Calculated properties

compound; symmetry; case; method; remark; result; experiment
Al7InN5AsP2; Pm; +2% uniaxial strain along [010]; SOGGA11; -; lowest optical phonon frequency at Γ (imaginary shown as negative) 70.24 cm⁻¹; -
SnPbTe2; R3m; +1.2% uniaxial strain along [1-100]; WC; -; calculated energy band gap 0.37 eV; -
Ti3Pt3GeSi2; Imm2; -; GGA-PBEsol; -; lowest optical phonon frequency at Γ (imaginary shown as negative) 100.5 cm⁻¹; -
TeP2O6F2; P-3; +1% biaxial strain in the (0001) plane; SevenNet-0+D3(BJ) (machine-learned potential); -; lowest optical phonon frequency at Γ (imaginary shown as negative) -68.03 cm⁻¹; -
Pb4ZnCuO6; C2/m; -; AM05; doubtful: it includes the strain energy of another functional's geometry; formation energy per atom -0.87 eV atom⁻¹; -
ZnTi2Ge; P4/mmm; -; r²SCAN; -; "calculated density 6.388 g/cm³; average nearest-neighbor distance ⟨dNN⟩ 2.774 angstrom; cell parameter a 3.948 angstrom; unit-cell parameter c 3.897 angstrom; ⟨dNN⟩ (Ge site, 12-fold coordination) 2.780 angstrom"; -
ZnPt2Y; P4/mmm; -; r²SCAN; -; lowest optical phonon frequency at Γ (imaginary shown as negative) 28.50 cm⁻¹; -
CdCu2SiSe2Te2; C2; -; GGA-PBEsol; -; "vt (polycrystal) 2.045 km/s; elastic-constant Debye temperature TD 235.1 K"; -
ZnRu3; P4/mmm; -; MACE-MPA-0 (machine-learned potential); -; V/N 13.9 Å³/atom; -
Ga2Au2SSe3; C2; -; AM05; -; formation energy per atom -0.30 eV atom⁻¹; -
Pt2Ir3La; P6/mmm; -; r²SCAN; -; bulk modulus B 226 GPa; -
CdHgBeS3; Imm2; -; LMBJ; -; average electron effective mass 0.26 m_0; -
ordered GaTe0.5S0.5; P-3m1; +4.5% shear strain between [1-100] and [0001]; LDA; -; calculated min. direct gap 0.557 eV; -
TaZrSi; I4/mmm; -; PET-OMat-S (machine-learned potential); -; V/N 17.8 Å³/atom; -
K2NiF2Br2; C2/m; -; GGA-PBEsol; -; formation energy per atom -1.79 eV atom⁻¹; -
VWSe3Te; P3m1; -; r²SCAN+D3(BJ); -; formation energy per atom -0.59 eV atom⁻¹; -
Cu3Na2KP2; R-3m; -; TASK; -; direction-averaged hole mass mh (harmonic mean) 0.357 m_0; -
IrCo3La4Ge4; I-42m; -; r²SCAN; -; net spin moment 0.19 μ_B/atom; -
CoCu4Sn; F-43m; -; LDA; "not the ground state; doubtful"; net spin moment 0.21 μ_B/atom; -
stannic oxide; C2/m; -; TPSSh; -; calculated min. direct gap 2.837 eV; SnO2 (rutile, P42/mnm): band gap = 3.8 eV (powder, UV-vis-NIR diffuse reflectance)
TiZr5N6; P-6m2; -; r²SCAN; -; electronic density of states near the Fermi level (within about 0.4 eV) 0.286 states/eV per atom; -
Zn2PdTa3; P4/mmm; -; PET-OMat-S (machine-learned potential); without LO-TO splitting; ω_max(Γ) 220 cm⁻¹; -
W3Ta2Nb; Cmm2; -; r²SCAN+SOC; -; electronic density of states near the Fermi level (within about 0.2 eV) 0.745 states/eV per atom; -
NiPt2Cu2Ga; P2/m; -; HSE; -; "electronic density of states near the Fermi level (within about 0.4 eV) 0.293 states/eV per atom; E_mix (ref. Ni3Cu2Ga and Pt3Cu2Ga, both Cmmm) -27.52 meV/atom"; -
ordered RbCl0.25Br0.75; Pm-3m; +2.4% uniaxial strain along [110]; BEEF-vdW; -; "ΔE vs. the undeformed cell 0.914 meV/atom; applied uniaxial stress (σ > 0 for tension) 0.319 GPa"; -
Pt2ZrS2Te4; P3m1; +2.25% biaxial strain in the (0001) plane, other dimensions held; r²SCAN+rVV10; -; lowest optical phonon frequency at Γ (imaginary shown as negative) 20.89 cm⁻¹; -
Nb3TaAsSb3; Pmm2; -; HSE; -; electronic density of states near the Fermi level (within about 0.2 eV) 0.185 states/eV per atom; -
WMoSc2Mg2O8; C2/m; -; GGA-PBEsol; "not the ground state; doubtful: two programs disagree under PBEsol"; "highest spin magnetic moment among all atomic sites 0.939 Bohr magnetons; E_mix (ref. MgScMoO4 and MgScWO4, both Imma) -12.70 meV/atom"; -
SiTeI; C2/m; -; HSE06+D3(BJ); -; calculated energy band gap 1.84 eV; -
HgCa; Cmcm; on the lattice of CaZn; GGA-PBEsol; -; lowest optical phonon frequency at Γ (imaginary shown as negative) 50.63 cm⁻¹; -
SrCa2SSe2; Immm; -3.6% biaxial strain in the (001) plane; GGA-PBEsol; -; static dielectric constant κ 11.6; -
BaGeF; R-3m; -; SevenNet-l3i5 (machine-learned potential); without LO-TO splitting; ω_max(Γ) 211 cm⁻¹; -